Calculated properties

We ran r2SCAN on V₂CrIr₉ (P4/mmm) and found that its magnetic moment per atom is 0.1 μB/atom.

When MnS₂ (manganese disulfide) (P6₃mc) (-3.6% biaxial strain parallel to (0001), zero out-of-plane strain) is calculated with HSE06, the magnetic moment per atom is 1.0 μB/atom.

When Fe₇Al₂ (P3̄m1) (external pressure of 5 GPa) is calculated with OFR2, the magnetic moment per atom is 1.6 μB/atom.

We ran PBEsol on Nb₂WVO₈ (Cmmm) (remark: not the ground state) and found that its magnetic moment per atom is 0.2 μB/atom.

We ran LDA on Cr2CdC (Cm) (spins up-up-down) (remark: doubtful) and found that its magnetic moment per atom is 0.0 μB/atom.

We ran r2SCAN on Ni₇Sn (Fm3̄m) (external pressure of 3 GPa) and found that its magnetic moment per atom is 0.5 μB/atom.

We ran LDA on MgLa₂CrO₆ (R3̄) and found that its magnetic moment per atom is 0.2 μB/atom.

We ran r²SCAN+SOC on Ti₂Ir₂Co₂MgGa (P4̄m2) and found that its magnetic moment per atom is 0.1 μB/atom.

We ran PBEsol on FePd4Co4 (C2/m) and found that its magnetic moment per atom is 1.3 μB/atom.

When Rb₂KHoF₆ (I4/m) is calculated with PBEsol, the magnetic moment per atom is 0.4 μB/atom.

We ran r2SCAN on GdCoGe₃ (I4mm) and found that its magnetic moment per atom is 1.4 μB/atom.

We ran r2SCAN on TiMn₂Se₆ (P3̄m1) (external pressure of 4 GPa) and found that its magnetic moment per atom is 0.7 μB/atom.

We ran SCAN on SrCrO2 (P4/mmm) and found that its magnetic moment per atom is 0.0 μB/atom.

When USbTe (P4/nmm) is calculated with HSE03, the magnetic moment per atom is 0.9 μB/atom. Experiment gives USbTe (P4/nmm) a saturation moment per atom of 0.64 μB (5 K, spontaneous moment from easy-axis magnetisation).

When BaGdS₂ (R3̄m) is calculated with r2SCAN, the magnetic moment per atom is 1.8 μB/atom.

When ScTaCo₄Ga₂ (P6̄m2) is calculated with LDA, the magnetic moment per atom is 0.0 μB/atom.